{"compound": "orthorhombic AgAu6Li", "space_group": "Cmmm, orthorhombic", "system": "+1.5% [010] uniaxial strain", "method": "BEEF-vdW", "mean density of states in a window of roughly ±0.2 eV centred on E_F [states/eV per atom]": 0.303, "E(ε) − E(0) [meV/atom]": 0.486, "axial stress under uniaxial loading (tensile positive) [GPa]": 0.587}
{"compound": "monoclinic CaClI", "space_group": "C2/m, monoclinic", "system": "+3% [001] uniaxial strain", "method": "SevenNet-l3i5+D3(BJ) (machine-learned potential)", "softest optical mode frequency at q = 0 (negative if unstable) [cm^-1]": 37.49}
{"compound": "tetragonal Ga2PoS4", "space_group": "I4/m, tetragonal", "method": "optB88-vdW", "calculated band gap E_g [eV]": 1.4}
{"compound": "rhombohedral CuGa2La", "space_group": "R-3m, rhombohedral", "method": "HSE12s", "softest optical mode frequency at q = 0 (negative if unstable) [cm^-1]": 89.23}
{"compound": "orthorhombic scandium niobate (ScNbO4)", "space_group": "Cmc2_1, orthorhombic", "method": "PBEsol", "CBM effective mass [m_e]": 1.47}
{"compound": "orthorhombic B4Co2W", "space_group": "Immm, orthorhombic", "method": "HSE06", "calculated band gap E_g [eV]": 0.0}
{"compound": "cubic cadmium sulphide", "space_group": "F-43m, cubic", "method": "DD-r²SCANH", "calculated band gap E_g [eV]": 2.6, "expt.": "band gap 2.42 eV (sphalerite, 298 K)"}
{"compound": "monoclinic ClN2Sr2", "space_group": "C2/c, monoclinic", "method": "HSE06", "cell volume per atom [Å^3/atom]": 20}
{"compound": "tetragonal CuRbSe", "space_group": "I4/mmm, tetragonal", "method": "DD-RSH-CAM", "calculated minimum direct band gap [eV]": 3.771}
{"compound": "tetragonal ordered In0.5Al0.5P", "space_group": "I-42d, tetragonal", "method": "HSE06", "cell volume per atom [Å^3/atom]": 23}
{"compound": "rhombohedral H6LuOs", "space_group": "R-3m, rhombohedral", "method": "HISS", "net spin moment [μB per atom]": 0.1}
{"compound": "rhombohedral magnesium nitride (Mg3N2)", "space_group": "R-3c, rhombohedral", "system": "-0.5% [0001] uniaxial strain", "method": "HSE06", "calculated minimum direct band gap [eV]": 2.333, "expt.": "unstrained Mg3N2 (Ia-3): band gap 2.8 eV"}
{"compound": "cubic IrZn6", "space_group": "Fm-3m, cubic", "method": "PBEsol", "B_0 [GPa]": 128}
{"compound": "rhombohedral AlGa2N4Sc", "space_group": "R-3m, rhombohedral", "method": "PET-MAD-S 1.6 (machine-learned potential)", "C44 [GPa]": 110.5, "Hill-averaged Poisson ratio": 0.266, "polycrystalline longitudinal elastic wave velocity v_l [km s⁻¹]": 8.633, "transverse elastic wave velocity in the polycrystal [km s⁻¹]": 4.874, "Debye temperature derived from elastic moduli [K]": 760.2}
{"compound": "tetragonal Mn2PdPt", "space_group": "P4/mmm, tetragonal", "method": "HSE06", "remark": "not the ground state", "formation energy per atom [eV per atom]": -0.7}
{"compound": "orthorhombic Fe2Mn", "space_group": "Cmcm, orthorhombic", "system": "(100) in-plane biaxial strain of +2.4%, no out-of-plane cell relaxation", "method": "HSE06", "mean density of states in a window of roughly ±0.2 eV centred on E_F [states/eV per atom]": 0.777, "E(ε) − E(0) [meV/atom]": 27.52, "avg. in-plane stress (+ = tension) [GPa]": 17.61}
{"compound": "rhombohedral CdCl6GeK2", "space_group": "R3, rhombohedral", "method": "r2SCAN", "harmonic mean of the directional hole effective masses [m_e]": 0.802}
{"compound": "orthorhombic Al3AsNP", "space_group": "Imm2, orthorhombic", "system": "-1% [010] uniaxial strain", "method": "r²SCAN0", "calculated minimum direct band gap [eV]": 2.056}
{"compound": "trigonal Ba3O9PbTa2", "space_group": "P-3m1, trigonal", "method": "OFR2", "calculated minimum direct band gap [eV]": 2.605}
{"compound": "tetragonal Cu5NiPt2", "space_group": "I4/mmm, tetragonal", "system": "-1% (100) biaxial strain", "method": "PBEsol", "E(ε) − E(0) [meV/atom]": 2.455, "avg. in-plane stress (+ = tension) [GPa]": -3.247}
{"compound": "Sr2MgCd3In2Sn2", "space_group": "C2", "method": "PBEsol", "density [g/cc]": 6.217, "mean distance to the closest neighbouring atom [Å]": 2.967, "lattice constant a [Å]": 6.577, "unit-cell edge length b [Å]": 12.42, "c lattice constant [Å]": 6.565, "lattice angle β of the conventional cell [degrees]": 90.02}
{"compound": "Nb3VO10", "space_group": "Pm", "method": "PBEsol", "CBM effective mass [m_e]": 1.79}
{"compound": "Mg3Zn3HfO8", "space_group": "C2/m", "method": "r²SCAN+D3(BJ)", "static dielectric constant κ": 16}
{"compound": "moissanite-6H (silicon carbide)", "system": "-0.5% (10-10) biaxial strain", "method": "PBEsol+D3(BJ)", "E(ε) − E(0) [meV/atom]": 0.943, "avg. in-plane stress (+ = tension) [GPa]": -2.852}
{"compound": "MgHf4InN2", "space_group": "P-6m2", "system": "on the lattice of MgTi4InN2", "method": "PBEsol", "ρ(300 K) [micro-ohm cm]": 35}
{"compound": "tetragonal Co2GeNi2Si", "space_group": "P4mm, tetragonal", "method": "LDA", "remark": "doubtful: it includes the strain energy of another functional's geometry", "formation energy per atom [eV per atom]": -0.4}
{"compound": "Y3CuZn3Si2", "space_group": "P-62m", "method": "HSE06", "mean density of states in a window of roughly ±0.2 eV centred on E_F [states/eV per atom]": 0.205}
{"compound": "cubic Ir2PbSc", "space_group": "Fm-3m, cubic", "method": "r2SCAN", "remark": "without LO-TO splitting", "maximum zone-center phonon frequency (no LO-TO splitting) [cm^-1]": 223}
{"compound": "tetragonal H6Mg2Sr", "space_group": "P4/mmm, tetragonal", "system": "16 GPa", "method": "r2SCAN", "volumetric change [%]": -21.30}
{"compound": "zinc-blende beryllium telluride", "method": "CHGNet 0.3.0 (machine-learned potential)", "cell volume per atom [Å^3/atom]": 23}
{"compound": "tetragonal ordered Mg0.75Zn0.25O", "space_group": "P4/mmm, tetragonal", "system": "uniaxially strained by -4.5% along [100], zero transverse strain", "method": "B1WC", "calculated minimum direct band gap [eV]": 5.289}
{"compound": "WZr4TiN6", "space_group": "P4mm", "method": "r2SCAN", "density [g/cc]": 8.303, "mean distance to the closest neighbouring atom [Å]": 2.177, "lattice constant a [Å]": 3.180, "c lattice constant [Å]": 13.46, "W-site bond length averaged over the 6 nearest neighbours [Å]": 2.228}